Computed values

crystal & symmetry & system & theory & result & experimental value \\
\hline
monoclinic NiTe2 (nickel telluride) & C2/m & - & PBE+D3(BJ) & computed energy gap 0.00 eV & NiTe2 (P-3m1): band gap 0 eV (a metal, no gap) \\
Ta2W2CN3 & P3m1 & - & MACE-MPA-0 (machine-learned potential) & bulk modulus B0 350 GPa & - \\
(11-20)-oriented trigonal In2NP surface & P3m1 & 7.8 Å thick & PW91 & E_vac − E_CBM 4.66 eV & - \\
CrPtTe2 & P-3m1 & (11-20) surface, 4.2 Å film & DFT (PBEsol) & mean density of states in a window of roughly ±0.2 eV centred on EF 0.523 states/eV per atom; largest local spin magnetic moment μ_spin 2.829 μ_B & - \\